ZnBa<sub>2</sub>As<sub>2</sub> in Ibam by HSE06 => volume per atom 30.8 Å3/atom [lab value: volume 30.14 Å³/atom (200 K, diffraction)]
AgSrSi<sub>3</sub> in I4mm, biaxially strained by -1.2% in the (110) plane by HSE06 => volume per atom 19.5 Å3/atom
Ca4SSe3 in Pmmm by PET-MAD-S 1.6+D3(BJ) (machine-learned potential) => volume per atom 25.0 Å3/atom
Sc<sub>3</sub>LuB<sub>8</sub> in P6/mmm by r2SCAN+SOC => volume per atom 10.3 Å3/atom
Cs2TlTaSe4 in I-42m by B3PW91 => volume per atom 39.3 Å3/atom
CuAuLaCa in F-43m by r2SCAN-L => volume per atom 24.4 Å3/atom
ZnBaO<sub>2</sub> in P3<sub>1</sub>21, -3.6% uniaxial strain parallel to [0001] by r2SCAN+SOC => volume per atom 16.6 Å3/atom [lab value: unstrained ZnBaO2 (P3121): volume 17.00 Å³/atom (diffraction)]
PtAu2 in P-3m1 by CHGNet 0.3.0 (machine-learned potential) => volume per atom 17.4 Å3/atom
GaB2Sb3 in P3m1 by LDA => volume per atom 20.7 Å3/atom
BiLa<sub>3</sub>S<sub>3</sub> in C2/m by r²SCAN => volume per atom 34.3 Å3/atom
AlCuI<sub>4</sub> in I-4 by PBEsol => volume per atom 35.6 Å3/atom
TiRuNiAl in P4mm by AM05 => volume per atom 13.2 Å3/atom
Ga<sub>3</sub>Nb in I4/mmm by PBEsol => volume per atom 15.4 Å3/atom [lab value: volume 15.65 Å³/atom (293 K, diffraction)]
ordered Sn<sub>0.5</sub>Si<sub>0.5</sub>O<sub>2</sub> in I-4, biaxially strained by +1.5% in the (001) plane by HSE06 => volume per atom 18.8 Å3/atom
IrCrTe in Cmcm by rVV10 => volume per atom 20.8 Å3/atom
Mo<sub>3</sub>N in P-6m2 by r2SCAN+SOC => volume per atom 13.1 Å3/atom
PtIrNiV in Pmmm by PET-OMat-S (machine-learned potential) => volume per atom 13.5 Å3/atom
Li<sub>3</sub>FrS<sub>2</sub> in P-3m1, biaxially strained by +2% in the (10-10) plane by PBEsol => volume per atom 32.9 Å3/atom
TiPt2S2Se4 in C2/m by r2SCAN+D3(BJ) => volume per atom 21.0 Å3/atom
ZnBeSe<sub>2</sub> in I-42d by r²SCAN => volume per atom 19.8 Å3/atom
GaPt<sub>2</sub>Mg<sub>2</sub> in C2/m by r²SCAN => volume per atom 17.3 Å3/atom
BeK<sub>2</sub>GeTe<sub>4</sub> in I-4, biaxially strained by +2% in the (001) plane by rSCAN => volume per atom 34.2 Å3/atom
Ti<sub>3</sub>S<sub>3</sub>SeTe<sub>2</sub> in P31m by rVV10 => volume per atom 23.1 Å3/atom
Al<sub>2</sub>BPAs<sub>2</sub> in P3m1 by LDA => volume per atom 18.7 Å3/atom
In<sub>3</sub>NAsSb in P3m1, +0.5% uniaxial strain parallel to [1-100] by MACE-MPA-0 (machine-learned potential) => volume per atom 26.7 Å3/atom
ordered Sn<sub>0.875</sub>Si<sub>0.125</sub> in P-43m by GFN1-xTB (tight binding) => volume per atom 32.5 Å3/atom
La<sub>3</sub>CAs in Pm-3m by MS1 => volume per atom 26.4 Å3/atom
Cd<sub>2</sub>K<sub>3</sub>Cl<sub>7</sub> in I4/mmm by PBEsol => volume per atom 28.3 Å3/atom
stannite SnCdCu<sub>2</sub>S<sub>4</sub> in I-42m, +3.6% uniaxial strain parallel to [100] by r²SCAN => volume per atom 21.3 Å3/atom
Be<sub>2</sub>CaPAs in I4mm by PBEsol+D3(BJ) => volume per atom 15.5 Å3/atom
IrTi<sub>5</sub> in Cmmm by PBEsol => volume per atom 15.7 Å3/atom
HfNi6Sb in P4/mmm by LDA => volume per atom 12.1 Å3/atom